Computed values

GeHfMn (P-62m)
functional: HSE06
volume: 17.1 Å³ per atom

B2 CoGa (Pm-3m)
functional: MS-PBEl
density of states within about 0.2 eV of the Fermi level: 0.615 states/eV per atom
mean Fermi velocity: 2.308 10⁵ m/s

AlCo2NbNiTi (C2/m)
functional: GGA-PBEsol
volume: 12.7 Å³ per atom

La2YTl3Se6 (C2/m)
functional: r²SCAN
mean distance from La to its 6 nearest neighbours: 3.018 Å
mean distance from Y to its 6 nearest neighbours: 2.902 Å

Cu2Ga2Se3Te (C2)
functional: PET-MAD-S 1.6+D3(BJ) (machine-learned potential)
volume: 22.8 Å³ per atom

Cl6Rb2Sn (P-3m1)
functional: DD-RSH-CAM
calculated band gap: 6.31 eV
lab value: Cl6Rb2Sn (Fm-3m): optical gap = 4.42 eV (powder, diffuse reflectance)

AsAuKRb (P2_1/m)
functional: r²SCAN
remark: without LO-TO splitting
highest zone-center phonon frequency: 207 cm⁻¹

AlCu6Mg (Fm-3m)
functional: r²SCAN
remark: without LO-TO splitting
highest zone-center phonon frequency: 332 cm⁻¹

NiO2 (P6_3mc), +1.5% biaxial strain in the (0001) plane, other dimensions held
functional: HSE06+D3
lowest optical phonon at the zone centre (negative if imaginary): 27.08 cm⁻¹

CoFe2Si (I-4m2)
functional: SevenNet-0 (machine-learned potential)
volume: 11.0 Å³ per atom

Li3Pb (Fm-3m), at 3 GPa
functional: GGA-PBEsol
volume: 16.5 Å³ per atom
lab value: Li3Pb (Fm-3m) at ambient pressure: volume = 18.69 Å³/atom (diffraction)

WRuIr2 (Ama2)
functional: mTASK
remark: doubtful
density of states within about 0.2 eV of the Fermi level: 0.349 states/eV per atom

GeNb2O8Sr (C2/m), -3% biaxial strain in the (001) plane
functional: HSE06
calculated smallest direct gap: 5.923 eV
energy relative to the unstrained cell: 11.00 meV/atom
mean in-plane stress, positive in tension: -3.816 GPa

CoPSe (P2_13)
functional: r²SCAN
density: 6.445 g/cm³
mean distance to the nearest neighbour: 2.281 Å
lattice constant a: 5.583 Å
mean distance from Se to its 4 nearest neighbours: 2.363 Å
lab value: CoPSe (pyrite-type derivative, Pa-3): density = 6.29 g/cm³ (298 K, high-pressure modification, X-ray density)

scheelite-type BaO4W (I4_1/a), started as C2/c
functional: r²SCAN
density: 6.322 g/cm³
mean distance to the nearest neighbour: 1.952 Å
lattice constant a: 5.653 Å
lattice constant c: 12.66 Å
shortest distance from W to another atom: 1.794 Å
lab value: density = 6.4 g/cm³ (tetragonal), a = 5.64, c = 12.7 Å (tetragonal)

BaPtZn (P63/mmc)
functional: r²SCAN
volume: 26.1 Å³ per atom

wurtzite AlN
functional: HSE06
calculated band gap: 5.65 eV
lab value: band gap = 6.3 eV (2H wurtzite, direct)

Al3SiTa2 (Fmmm)
functional: optB88-vdW
remark: without LO-TO splitting
highest zone-center phonon frequency: 405 cm⁻¹

PPbSr (P4/nmm), at 1.5 GPa
functional: r²SCAN
density of states within about 0.2 eV of the Fermi level: 0.249 states/eV per atom

ZnSO4 (I-4)
functional: GGA-PBEsol
density: 2.979 g/cm³
mean distance to the nearest neighbour: 1.563 Å
lattice constant a: 4.903 Å
lattice constant c: 7.488 Å
mean distance from the Zn site to its 4 nearest neighbours: 1.940 Å
lab value: ZnSO4 (orthorhombic, Pnma): density = 3.8 g/cm³ (298 K)

SeTe4Zn5 (Imm2)
functional: r²SCAN
volume: 27.3 Å³ per atom

C2N2 (Pbca)
functional: HSE06+D3
remark: doubtful: two programs disagree under rVV10
lattice constant a: 6.105 Å

CMoNTi (R3m), at 7.5 GPa
functional: r²SCAN
lattice constant a: 3.008 Å
lattice constant c: 14.96 Å
density: 7.218 g/cm³
mean distance to the nearest neighbour: 2.105 Å
mean distance from the Mo site to its 6 nearest neighbours: 2.168 Å

CdAl2S4 (P-42m), on the lattice of MgAl2S4
functional: r²SCAN
lowest optical phonon at the zone centre (negative if imaginary): 84.76 cm⁻¹

Pb4S3Se2Zn (R3m)
functional: MACE-MPA-0 (machine-learned potential)
lowest optical phonon at the zone centre (negative if imaginary): -42.92 cm⁻¹

MoTa2W3 (P-3m1)
functional: r²SCAN
volume: 16.4 Å³ per atom

LaPd2In (R-3m)
functional: GGA-PBEsol
calculated band gap: 0.00 eV

HfMgO3 (R-3)
functional: r2SCANh
calculated band gap: 6.52 eV

Al2C4Nb5Ti (P3m1)
functional: r²SCAN
density of states within about 0.4 eV of the Fermi level: 0.304 states/eV per atom

PtZnGe4N4 (P42/mcm)
functional: HISS
calculated smallest direct gap: 3.072 eV
hole mass (harmonic mean over directions): 1.630 m_e

ScCo2Pb (Fm-3m)
functional: r²SCAN
elastic constant C12: 69.25 GPa
elastic constant C44: 79.11 GPa
largest spin moment on one atom: 1.112 μB
Poisson's ratio (Hill average): 0.235
longitudinal speed of sound in a polycrystal: 4.434 km/s
transverse speed of sound in a polycrystal: 2.609 km/s

Ir2PdGa3 (P4/mmm), +4.5% shear strain between [100] and [001]
functional: optB88-vdW
density of states within about 0.2 eV of the Fermi level: 0.260 states/eV per atom
energy relative to the unstrained cell: 2.833 meV/atom
shear stress: 1.516 GPa